DFT results

formula & symmetry & system & experimental value & functional & remark & result \\
\hline
Lu6Al2O & Fm-3m & - & - & PBEsol & - & minimum optical phonon frequency ω_min at the Γ point (imaginary modes negative) 41.55 cm⁻¹ \\
La₂CuO₂ & I4/mmm & - & - & HSE06 & - & volume per atom 21.6 Å³/atom \\
HfSSe & P3m1 & -1.5% biaxial strain in the (0001) plane & - & rev-vdW-DF2 & - & total energy per atom referenced to zero strain 5.517 meV per atom; mean biaxial stress (tension positive) -2.409 GPa \\
SrAu₂Al₂ & I4/mmm & - & - & r2SCAN & - & enthalpy of formation -0.70 eV per atom \\
AgCuGa2Te3S & Cm & - & - & r²SCAN+SOC & doubtful: the gap is so narrow that the bands may be crossed or inverted & calculated bandgap energy 0.03 eV \\
Pb₄ZnS₃Se₂ & R3m & - & - & MACE-MPA-0 (machine-learned potential) & - & enthalpy of formation -0.50 eV per atom \\
MgLa₂GeO₆ & R3̄ & at 20 GPa & - & HSE06 & - & calculated min. direct gap 6.079 eV \\
MgAl₂O₄ spinel & Fd3̄m & +2% uniaxial strain along [110] & unstrained MgAl2O4 (Fd-3m): electronic permittivity = 2.77 (300 K, infrared reflectance); unstrained MgAl2O4 (spinel, Fd-3m): refractive index = 1.72 (visible light) & r2SCAN & - & minimum optical phonon frequency ω_min at the Γ point (imaginary modes negative) 259.0 cm⁻¹; average electronic part of the relative permittivity 2.910; direction-averaged n(0) 1.706 \\
GePb2Si2C4Sn & P1 & - & - & PBEsol & - & volume per atom 16.0 Å³/atom \\
Ti₃Pt₂PdCu₂Al & Amm2 & - & - & AM05 & - & density of electronic states g(E) within roughly 0.2 eV on either side of the Fermi level 0.918 states/eV per atom \\
TaNbCN & R3m & - & - & PBEsol & - & enthalpy of formation -0.93 eV per atom \\
GaBNSb & Pmc21 & - & - & PET-OMat-S (machine-learned potential) & - & enthalpy of formation -0.02 eV per atom \\
Cs2LiAlCl6 & Fm-3m & - & - & vdW-DF-cx & - & volume per atom 24.6 Å³/atom \\
In₂SnS₅ & P1 & on the lattice of In2SnSe5 & - & PET-MAD-S 1.6 (machine-learned potential) & - & minimum optical phonon frequency ω_min at the Γ point (imaginary modes negative) 41.51 cm⁻¹ \\
NbAg₄ & I4/m & - & - & HISS & - & minimum optical phonon frequency ω_min at the Γ point (imaginary modes negative) 113.7 cm⁻¹ \\
KNaAg₂C₄N₄ & P2/m & at 4 GPa & - & PBEsol & - & volume per atom 15.4 Å³/atom \\